Simulation summary

Calculations on Sc2PtSi (space group P21/m, monoclinic) with DFT (r2SCAN) yield a L* value of 78, a CIELAB a* of -2, a yellowness (b*) of 9 and a chroma C* of 10.
Calculations on Ba2PoI2 (space group P-3m1, trigonal) with r2SCAN+rVV10 yield a cell volume per atom of 48.0 Å3/atom.
With r2SCAN+U, we obtain for KCd2MoF8 (space group P2/m, monoclinic) an electron effective mass m* of 0.60 m₀.
With r2SCAN+rVV10 shifted to the HSE06 gap, we obtain for Cs2BiGaBr6 (space group I4/m, tetragonal) a calculated absorption onset relative to the band gap of 0.10 eV, an optical absorption edge at 10 μm⁻¹ (direct transitions only) of 2.08 eV, an α_direct at λ = 589 nm of 11 per μm and a η_max of an ideal 0.5 μm thick solar cell (direct transitions only) of 29.3 %.
With DFT (r2SCAN), we obtain for Nb2V4Fe3N3 (space group C2/c, monoclinic) a shortest V–N distance of 1.93 Å, a shortest Nb–N distance of 2.25 Å and a first-neighbor distance r(Fe–Fe) of 2.51 Å.
Calculations on ScZrIr (space group Pnma) with DFT (r2SCAN) yield a small-sphere absorption in water over the 400–700 nm range of 13 μm²/μm³ and a small-sphere absorption in water over the 700–1350 nm range of 6.0 μm²/μm³.
With r2SCAN+U shifted to the HSE06 gap, we obtain for MgInVO4 (space group P41, tetragonal) a no(589 nm) of 1.96 and an index of refraction along c at a wavelength of 589 nm of 2.03.
With hybrid DFT (HSE06), we obtain for La2Cr3O12 (space group Fddd) a calculated bandgap of 3.60 eV.
Calculations on Na2Os2O7 (space group Imma, orthorhombic) with DFT (r2SCAN) yield a magnetic moment of 0.00 μ_B/atom.
Calculations on Ni3AuBi8 (space group R-3, rhombohedral) with DFT (r2SCAN) yield a Bader volume averaged over Ni sites of 15.3 Å^3, a Bader volume averaged over Au sites of 25.2 Å^3 and a Bader volume averaged over Bi sites of 27.8 Å^3.
As measured, Ho6Mn23 (Fm-3m) has a volume of 16.20 Å³/atom (diffraction). Calculations on Ho6Mn23 (space group Fm-3m, cubic) with DFT (r2SCAN) yield a cell volume per atom of 17.6 Å3/atom.
With DFT (r2SCAN), we obtain for RbKHF (space group R3m, rhombohedral) a Bader volume averaged over Rb sites of 28.4 Å^3, a Bader volume averaged over K sites of 22.1 Å^3, a Bader volume averaged over H sites of 19.8 Å^3 and a Bader volume averaged over F sites of 18.9 Å^3.
Calculations on Ta6Si5 (space group Ibam, orthorhombic) with DFT (r2SCAN) yield a bandgap calculated with spin–orbit coupling (SOC) of 0.00 eV.
With r2SCAN+rVV10 shifted to the HSE06 gap, we obtain for RbIn2PaBr8 (space group P2/m, monoclinic) a long-wavelength limit of the optical refractive index n∞ of 2.06, a clamped-ion dielectric permittivity ε(∞) of 4.23, a n at 589 nm of 1.98, a Δn(λ → ∞) of 0.174, a birefringence Δn at 589 nm of 0.299 and an optical absorption edge at 1 μm⁻¹ (direct transitions only) of 1.90 eV.
Calculations on ScZr9Al2 (space group P4/mmm) with DFT (r2SCAN) yield a ΔEf of -0.17 eV/atom.
Calculations on CuCo11O16 (space group P2/m, monoclinic) with r2SCAN+U yield a stiffness matrix element C44 of 109 GPa, a stiffness matrix element C55 of 110 GPa, a stiffness matrix element C66 of 58.9 GPa, a stiffness matrix element C15 of 1.0 GPa, a stiffness matrix element C25 of -1.9 GPa and a stiffness matrix element C35 of 3.9 GPa.
With r2SCAN+rVV10, we obtain for Rb6InP3 (space group P1, triclinic) a mean Bader charge on rubidium atoms of 0.72 e, a mean Bader charge on indium atoms of 0.53 e and a mean Bader charge on phosphorus atoms of -1.61 e.
Calculations on Y6Co2Au (space group Immm, orthorhombic) with DFT (r2SCAN) yield a density of states at the Fermi energy of 0.72 per eV per atom.
With r2SCAN with spin–orbit coupling, we obtain for BaPaNbO6 (space group P-31c, trigonal) an electronic band gap at the r2SCAN+SOC level of 3.49 eV.
With DFT (r2SCAN), we obtain for SrPd5Te2 (space group Immm, orthorhombic) an imaginary part of the interband dielectric function at 0.5 eV of 69, an imaginary part of the interband dielectric function at 0.75 eV of 37, an imaginary part of the interband dielectric function at 1 eV of 21, an imaginary part of the interband dielectric function at 1.25 eV of 14, an imaginary part of the interband dielectric function at 1.5 eV of 12 and an imaginary part of the interband dielectric function at 2 eV of 10.
Calculations on CaHgPb (space group P63/mmc, hexagonal) with DFT (r2SCAN) yield an imaginary part of the interband dielectric function at 0.5 eV of 7.8, an imaginary part of the interband dielectric function at 0.75 eV of 15, an imaginary part of the interband dielectric function at 1 eV of 56, an imaginary part of the interband dielectric function at 1.25 eV of 44, an imaginary part of the interband dielectric function at 1.5 eV of 36 and an imaginary part of the interband dielectric function at 2 eV of 26.
With DFT (r2SCAN), we obtain for La2Rh2H5 (space group Imma, orthorhombic) a 5d orbital population per La atom (occupied states) of 1.9, a band center ε_5d − EF of occupied La states of -3.58 eV, a 4f orbital population per La atom (occupied states) of 0.2, a band center ε_4f − EF of occupied La states of -2.67 eV, a 4d orbital population per Rh atom (occupied states) of 8.4 and a band center ε_4d − EF of occupied Rh states of -2.68 eV.
Calculations on the 193Ir Mössbauer spectrum of Ba3IrPt (space group R-3m) with r2SCAN+rVV10 yield an Ir IS vs. Ir metal of 2.17 mm/s.
With DFT (r2SCAN), we obtain for YInGaSn (space group Pmmm, orthorhombic) a mean Bader charge on yttrium atoms of 1.52 e, a mean Bader charge on indium atoms of -0.29 e, a mean Bader charge on gallium atoms of -0.56 e and a mean Bader charge on tin atoms of -0.67 e.